Computed values

With r²SCAN, we obtain for the (001) surface of BaMgPt2O6 [Pnma] an ionization potential of 4.39 eV.

With r2SCANh, we obtain for InNa2S4Sb [R-3m, No. 166] a calculated bandgap energy of 1.79 eV.

With HSE, we obtain for Ge2SSe [R3m, No. 160] a calculated bandgap energy of 0.71 eV. Experimentally, Ge2SSe (alloy, Pnma) has a band gap of 1.28 eV (optical absorption).

With r²SCAN, we obtain for GeSe2 [P42/nmc] a calculated Kane energy EP of the lowest direct interband transition of 1.75 eV.

With r²SCAN, we obtain for sodium indium telluride (NaInTe2) [I-42d, No. 122] a formation energy per atom of -0.75 eV/atom.

With r²SCAN, we obtain for the (100) surface plane of AuGeTe3Tl [P4/mcc, No. 124] a surface energy σ of 0.15 J/m2.

With r²SCAN, we obtain for intermetallic VMo8Fe [R3m, No. 160] a net magnetic moment μ of 0.22 μB/atom.

With r²SCAN, we obtain for the (010) surface plane of Ag2CuPSe4 [Pmn2_1, No. 31] an ionization potential of 5.07 eV.